{"compound": "monoclinic KLa2RuO6", "space_group": "C2/m", "method": "r2SCAN", "remark": "not the ground state", "hole effective mass mh* harmonically averaged over directions [m_0]": 3.039, "highest spin magnetic moment among all atomic sites [Bohr magnetons]": 1.805}
{"compound": "orthorhombic RbO2Cl", "space_group": "Cmcm", "method": "r²SCAN+D4", "ΔEf [eV/atom]": -0.8}
{"compound": "rhombohedral Ta2Ni3Ir", "space_group": "R-3m", "method": "r²SCAN-L", "volume [Å³ per atom]": 14}
{"compound": "tetragonal ScHfAg4", "space_group": "P4/mmm", "method": "PBEsol", "bulk modulus B [GPa]": 121}
{"compound": "CaSc2ZrO6", "space_group": "R-3", "method": "PBEsol", "electron effective mass [m_0]": 1.54}
{"compound": "orthorhombic Na2ScF5", "space_group": "Immm", "system": "under 6 GPa", "method": "HSE06", "volume [Å³ per atom]": 13}
{"compound": "orthorhombic AlBAsSb", "space_group": "Pmm2", "system": "+1.5% [001] uniaxial strain", "method": "BEEF-vdW", "DOS near EF (about ±0.2 eV) [states/eV per atom]": 0.066, "elastic strain energy [meV per atom]": 1.713, "uniaxial normal stress (compression negative) [GPa]": 1.727}
{"compound": "tetragonal TiZnBi", "space_group": "I4/mmm", "system": "strained +1.8% in shear between [110] and [001]", "method": "r2SCAN", "minimum optical phonon frequency ω_min at the Γ point (imaginary modes negative) [1/cm]": 67.46}
{"compound": "monoclinic Zr2TaC2", "space_group": "C2/c", "method": "MACE-MPA-0 (machine-learned potential)", "minimum optical phonon frequency ω_min at the Γ point (imaginary modes negative) [1/cm]": 88.92}
{"compound": "cubic TiOs2Ge", "space_group": "Fm-3m", "method": "r2SCAN", "remark": "without LO-TO splitting", "maximum zone-center phonon frequency (no LO-TO splitting) [1/cm]": 261}
{"compound": "monoclinic Rb2YScSe4", "space_group": "P2/m", "system": "[001] axis strained by +2.4%, remaining dimensions unchanged", "method": "PBEsol", "static k value": 15}
{"compound": "tetragonal BaZn2InSn", "space_group": "I-4m2", "system": "in the BaAu2InSn lattice", "method": "r²SCAN+SOC", "DOS near EF (about ±0.2 eV) [states/eV per atom]": 0.371}
{"compound": "orthorhombic TaW2C2", "space_group": "Immm", "method": "PBEsol", "ΘD (elastic) [K]": 481.6}
{"compound": "tetragonal HfLi", "space_group": "P4/nmm", "method": "optPBE-vdW", "volume [Å³ per atom]": 21}
{"compound": "tetragonal Tl2HgSiSe4", "space_group": "I-42m", "method": "r²SCAN+SOC", "remark": "doubtful: it includes the strain energy of another functional's geometry", "ΔEf [eV/atom]": -0.3}
{"compound": "fcc zinc", "method": "r²SCAN+SOC", "volume [Å³ per atom]": 14, "measured": "Zn (P63/mmc): volume = 15.21 Å³/atom (diffraction)"}
{"compound": "tetragonal LaAgZnGa2", "space_group": "I-4m2", "method": "HSE06", "remark": "without LO-TO splitting", "maximum zone-center phonon frequency (no LO-TO splitting) [1/cm]": 223}
{"compound": "hexagonal KBrI2", "space_group": "P6_3/mmc", "method": "LDA", "C11 [GPa]": 7.49, "C12 [GPa]": 8.71, "C13 [GPa]": 10.63, "C33 [GPa]": 28.22, "C44 [GPa]": 0.13}
{"compound": "orthorhombic TiGeSi", "space_group": "Cmmm", "method": "PBEsol", "volume [Å³ per atom]": 15}
{"compound": "Mg6IrRh2", "space_group": "P-3m1", "method": "PBEsol", "ΔEf [eV/atom]": -0.3}
{"compound": "orthorhombic PdCu5", "space_group": "Cmmm", "method": "HISS", "remark": "without LO-TO splitting", "maximum zone-center phonon frequency (no LO-TO splitting) [1/cm]": 233}
{"compound": "hexagonal RbKSc2S4", "space_group": "P-6m2", "method": "TPSS", "calculated band gap [eV]": 2.0}
{"compound": "rhombohedral RbBiS2", "space_group": "R3m", "method": "PET-OMat-S (machine-learned potential)", "ΔEf [eV/atom]": -0.8}
{"compound": "orthorhombic Hf2Mo", "space_group": "Cmcm", "system": "-1% [010] uniaxial strain", "method": "r2SCAN", "minimum optical phonon frequency ω_min at the Γ point (imaginary modes negative) [1/cm]": 68.84}
{"compound": "CaYCu2Ge2", "space_group": "P-3m1", "method": "SG4", "C33 [GPa]": 80.52, "C44 [GPa]": 50.20, "Poisson's ratio (Voigt–Reuss–Hill average)": 0.224, "longitudinal sound velocity vl (polycrystalline) [km/s]": 4.944, "transverse sound velocity vt of the polycrystalline aggregate [km/s]": 2.948, "ΘD (elastic) [K]": 364.1}
{"compound": "Hf2TaAlC4", "space_group": "Pmmm", "method": "PET-OMAD-S (machine-learned potential)", "remark": "without LO-TO splitting", "maximum zone-center phonon frequency (no LO-TO splitting) [1/cm]": 731}
{"compound": "Sb2S2Se", "space_group": "R-3m", "system": "at 2 GPa", "method": "rev-vdW-DF2", "minimum optical phonon frequency ω_min at the Γ point (imaginary modes negative) [1/cm]": 61.37}
{"compound": "orthorhombic ZrTiW", "space_group": "Imma", "method": "PBEsol", "remark": "without LO-TO splitting", "maximum zone-center phonon frequency (no LO-TO splitting) [1/cm]": 320}
{"compound": "tetragonal Hf2VIn", "space_group": "P4/mmm", "method": "r2SCAN", "mass density [g cm⁻³]": 11.03, "average nearest-neighbour interatomic distance [Å]": 2.893, "lattice parameter a [Å]": 3.390, "c [Å]": 6.847, "average nearest-neighbor distance at the 8-coordinate V site [Å]": 2.837}
{"compound": "monoclinic BaHBrCl", "space_group": "Pm", "system": "-1% biaxial strain parallel to (001)", "method": "r2SCAN", "static k value": 8}
{"compound": "tetragonal BaPt2Zn2", "space_group": "I4/mmm", "system": "strained +3.38% in shear between [100] and [001]", "method": "r2SCAN", "DOS near EF (about ±0.2 eV) [states/eV per atom]": 0.344, "elastic strain energy [meV per atom]": 2.888, "shear stress [GPa]": 1.286}
{"compound": "Mn2OsAl3", "space_group": "P4/mmm", "method": "PBEsol", "volume [Å³ per atom]": 13}